First-principles data

With EAM (force field), we obtain for Ti4Fe (I4/m) (ε_biax = -0.8% in the (001) plane) (remark: without LO-TO splitting) a highest optical phonon frequency at Γ of 304 1/cm.
With r²SCAN, we obtain for Al4AsSb3 (P-4m2) (under uniaxial strain of -2% in the [100] direction) (remark: without LO-TO splitting) a highest optical phonon frequency at Γ of 359 1/cm.
With GGA-PBEsol, we obtain for YNb2Al4 (I4/mmm) (remark: without LO-TO splitting) a highest optical phonon frequency at Γ of 382 1/cm.
With GGA-PBEsol, we obtain for InGa (P-6m2) (remark: without LO-TO splitting) a highest optical phonon frequency at Γ of 147 1/cm.
With HSE, we obtain for Ta4Nb3 (I4/mmm) (remark: without LO-TO splitting) a highest optical phonon frequency at Γ of 193 1/cm.
With GFN1-xTB (tight binding), we obtain for MgBi2Te4 (R-3m) ([0001]–[1-100] shear strain: +3.6%) (remark: without LO-TO splitting) a highest optical phonon frequency at Γ of 276 1/cm.
With GGA-PBEsol, we obtain for Sn5S2Te3 (Cm) (ε_biax = +2% in the (001) plane) (remark: without LO-TO splitting) a highest optical phonon frequency at Γ of 207 1/cm.
In experiments on Sb2SeTe2 (rhombohedral tetradymite-type, R-3m) at ambient pressure, the highest zone-centre phonon is 168 cm⁻¹ (300 K, polarised micro-Raman). Calculations on tetradymite-type Sb2SeTe2 (at 4 GPa) with r2SCAN+D3(BJ) (remark: without LO-TO splitting) yield a highest optical phonon frequency at Γ of 193 1/cm.
With HSE12s, we obtain for hexagonal Sc3In (P63/mmc) (remark: without LO-TO splitting) a highest optical phonon frequency at Γ of 249 1/cm.
Calculations on W3TaN4 (Pm) with PET-MAD-S 1.6 (machine-learned potential) (remark: without LO-TO splitting) yield a highest optical phonon frequency at Γ of 756 1/cm.
Calculations on O1-NiO2 ([11-20]–[0001] shear strain: +4.5%) with r2SCAN+D3(BJ) (remark: without LO-TO splitting) yield a highest optical phonon frequency at Γ of 682 1/cm.
With MACE-MPA-0 (machine-learned potential), we obtain for CdSb2 (I4122) (ε_biax = -0.75% in the (110) plane) (remark: without LO-TO splitting) a highest optical phonon frequency at Γ of 152 1/cm.